With r2SCAN, we obtain for xenotime-type ScAsO4 a compression modulus of 162 GPa. Calculations on tetragonal Pt3Cd2 (space group P4/m, no. 83) with G0W0@r²SCAN yield a τ_e at 2 eV (G₀W₀) of 9.7 fs, a G0W0 electron inelastic scattering length at 2 eV of 9.4 nm, a G0W0 electron inelastic scattering length at 5 eV of 3.65 nm, a hot-hole lifetime at 2 eV (G0W0) of 4.0 fs and a hot-hole inelastic mean free path λ_h at 2 eV from one-shot GW of 0.9 nm. Calculations on monoclinic Cd2Mn3O8 (space group C2/m, no. 12) (temperature: 300) with Boltzmann equation in r²SCAN+U (remark: without scattering by spins) yield an average lattice thermal conductivity at 300 K from the Boltzmann transport equation with r2SCAN+U of 10.24 W m⁻¹ K⁻¹, a smallest principal value of the r2SCAN+U lattice thermal conductivity tensor at 300 K of 8.42 W m⁻¹ K⁻¹ and a κ_lat anisotropy ratio (max/min) at 300 K from BTE calculations using r2SCAN with a Hubbard U correction of 1.46. Calculations on rhombohedral SrGa2As2O7 (space group R32, no. 155) with HSE06 yield a calculated bandgap energy of 5.40 eV. With r²SCAN+rVV10, we obtain for orthorhombic MgCd2Se3(100) surface (space group Imm2, no. 44) a surface formation energy of 0.53 J m-2. Calculations on Si3As2O9 (space group P63/m) with HSE06+D3 yield a calculated minimum vertical gap between the valence and conduction bands of 6.68 eV, a calculated density of 3.43 g/cm3 and a decomposition energy (negative if stable) of 28 meV/atom. With r²SCAN+rVV10, we obtain for the (10-3) surface of ZrSe2S (space group P21/m) a surface formation energy of 0.29 J m-2. Calculations on SrBPO5 (space group P3121) with HSE06 yield a calculated bandgap energy of 7.43 eV. With MPB, on r²SCAN with the gap of G0W0@r²SCAN, we obtain for MgAl2O4 spinel (gap: G0W0) a min. wavelength for anomalous dispersion (negative β_2) in a waveguide of 533 nm. With r²SCAN, without spin-orbit coupling, at 300 K, we obtain for tetragonal BaTe3 (space group P-421m, no. 113) a m*_DOS,e of 0.81 m_0 and a density of states effective mass of holes m_dh of 4.72 m_0. Calculations on monoclinic Ce5Ti2O12(310) surface (space group C2/m, no. 12) with r2SCAN yield a surface formation energy of 1.00 J m-2. Calculations on KCu2Se2 (space group I4/mmm) with r2SCAN yield an E_form of -0.65 eV per atom. With Boltzmann equation in r²SCAN+U, we obtain for monoclinic AlMoO3 (space group C2/c, no. 15) (remark: without scattering by spins) a κ_lat anisotropy ratio (max/min) at 300 K from BTE calculations using r2SCAN with a Hubbard U correction of 1.17, a smallest principal value of the lattice thermal conductivity tensor at 300 K from the Boltzmann transport equation with r²SCAN+U of 20.60 W m⁻¹ K⁻¹ and an isotropically averaged lattice contribution to the thermal conductivity at 300 K (DFT+U, r2SCAN functional) of 21.75 W m⁻¹ K⁻¹. With r2SCAN, we obtain for orthorhombic ScPtGe(100) surface (space group Pnma, no. 62) a work function Φ of 2.92 eV. With r²SCAN+rVV10, we obtain for monoclinic AgNb2Te4 (space group Pm, no. 6) a net spin moment of 0.00 μB per atom. With HSE06, of the electrons alone, at long wavelengths, we obtain for CaGeTe2 (space group P4/mmm) a n_max − n_min of 0.304 and a refractive index of 4.572. With r2SCAN, we obtain for δ-AuSn (space group P63/mmc, no. 194) a modulus of rigidity (G) of 23 GPa and a Young modulus of 64 GPa. Measurements on it find a Young's modulus of 71 GPa (δ, bulk specimen, resonance). Calculations on tetragonal BaAu4Cd4 (space group P42/nmc, no. 137) with r²SCAN, with independent particles yield an imaginary part of the film's refractive index at 248 nm of 1.71 and a thin-film refractive index (n) at λ = 248 nm of 1.22. Calculations on orthorhombic CaAlO(BO3) (space group Ccc2, no. 37) with Boltzmann equation in r²SCAN yield a relative coherence contribution to the lattice thermal conductivity at 300 K (BTE, r2SCAN) of 12.63 %, an anisotropy factor κ_lat(max)/κ_lat(min) at T = 300 K from the BTE with the r2SCAN meta-GGA of 1.60, a smallest principal value of the lattice thermal conductivity tensor at 300 K from the Boltzmann transport equation with r²SCAN of 2.87 W m⁻¹ K⁻¹, an average frequency-normalised phonon broadening at 300 K at the r2SCAN level of 2.1 % and a r2SCAN direction-averaged lattice thermal conductivity κ_L at 300 K of 3.73 W m⁻¹ K⁻¹. Calculations on monoclinic Ga2TeS2(110) surface (space group Cc, no. 9) with r²SCAN+rVV10 (remark: may be polar) yield a surface formation energy of 0.54 J m-2. Calculations on orthorhombic Mn3Fe3Ga2 (space group Pmmm, no. 47) with r2SCAN yield a modulus of rigidity (G) of 64 GPa and a Young modulus of 162 GPa. Calculations on rhombohedral ZnAlPS (space group R3m, no. 160) with r2SCAN yield a compression modulus of 83 GPa. With isotropic Eliashberg theory in r²SCAN, we obtain for orthorhombic YCoAl2 (space group Cmcm, no. 63) a superconducting transition temperature from isotropic Eliashberg theory of 0.7 K. With r2SCAN, we obtain for tetragonal NiSi3P4 (space group I-42m, no. 121) an a-axis lattice thermal conductivity at 300 K (r2SCAN, phonon BTE) of 48.62 W m⁻¹ K⁻¹, a phonon thermal conductivity along b at 300 K from r²SCAN Boltzmann transport calculations of 48.62 W m⁻¹ K⁻¹, a κ_L along c at 300 K (r2SCAN-BTE) of 41.93 W m⁻¹ K⁻¹, a r2SCAN BTE mean free path Λ_50 at 50% thermal conductivity accumulation at 300 K of 228.1 nm, an isotopically pure average lattice thermal conductivity at 300 K (r2SCAN, BTE) of 48.29 W m⁻¹ K⁻¹ and a proportion of heat-carrying phonon scattering due to four-phonon interactions in an r2SCAN BTE calculation at 300 K of 4.5 %. When it is measured, the thermal conductivity is 10 W/(m K) (polycrystal, 300 K, PPMS thermal transport option). Calculations on HfTa3C2 (space group P-3m1) (spin-orbit: if heavy) with Ziman's formula (on r²SCAN's electron-phonon coupling, with PBEsol's spin-orbit correction) yield a temperature coefficient of the phonon-limited resistivity at 300 K (r2SCAN, with any spin-orbit correction) of 0.364 % per K. With HSE06, we obtain for Mg2InN (space group Pmmn) a calculated bandgap energy of 0.00 eV. Calculations on Y3Ga3Si (space group Imm2) with r2SCAN yield an E_form of -0.79 eV per atom. Calculations on monoclinic Y2IrZn (space group P21/m, no. 11) with phonons alone in r²SCAN, at 300 K yield a r2SCAN electron mean free path at 300 K of 3.7 nm. Calculations on tetragonal CaMg8Cu4 (space group I4/mmm, no. 139) with r2SCAN yield an electron transport relaxation time τ_tr at 300 K (Drude model, r2SCAN, incl. any SOC correction) of 16.3 fs, an electrical resistivity due to phonon scattering at 77 K in the Ziman approximation, using r2SCAN with any correction for spin-orbit interaction of 1.69 μΩ·cm, a r²SCAN intraband plasma frequency with spin-orbit coupling correction, if any of 5.32 eV, a temperature coefficient of the phonon-limited resistivity at 300 K (r2SCAN, with any spin-orbit correction) of 0.364 % per K, a resistivity along the most resistive direction divided by that along the least resistive (r²SCAN, any spin-orbit correction included) of 1.03 and a lowest principal value of ρ_e-ph at 300 K from r2SCAN with any correction for spin-orbit interaction of 10.47 μΩ·cm. Calculations on trigonal LaZrSbO6(2-1-12) surface (space group P312, no. 149) with r2SCAN yield a surface formation energy of 1.08 J m-2. With r²SCAN+D4, we obtain for tetragonal ordered BiOBr0.5Cl0.5 (space group P4mm, no. 99) a compression modulus of 46 GPa. With Boltzmann equation in r²SCAN+U, we obtain for ZrVO4 (space group P2/c) an off-diagonal share of the phonon thermal conductivity at 300 K in an r2SCAN+U BTE calculation of 6.00 % and a r2SCAN+U average phonon linewidth-to-frequency ratio at 300 K of 1.8 %.